Calculated properties

crystal; space group; functional; r2SCAN-calculated ε_inf; experiment
TiS3; P21/m; r²SCAN; 9.72; -
BiNbO4; Pbcn; r²SCAN; 5.74; -
CuGa5Se8; P-42m; r²SCAN; 7.81; electronic permittivity = 7 (polycrystal, 295 K, Sellmeier fit to ellipsometric refractive index)
Ge2Te3; P-1, No. 2; r²SCAN; 8.57; -
Ga2TeS2; I4_1md, No. 109; r²SCAN; 6.01; -
ordered Ga0.2Al0.8Sb; Imm2, No. 44; r²SCAN; 10.93; -
MgTiN2; R-3m; r²SCAN; 9.99; -
lithium orthotantalate; P2/c, No. 13; r²SCAN; 3.57; -
Ba2Ta2O7; Cmcm; r²SCAN; 4.32; -
barium metasilicate; C2/c, No. 15; r²SCAN; 2.69; -
ordered In0.5Al0.5P; P-4m2, No. 115; r²SCAN; 8.34; -
CuMg2GaS4; I-42m, No. 121; r²SCAN; 5.22; -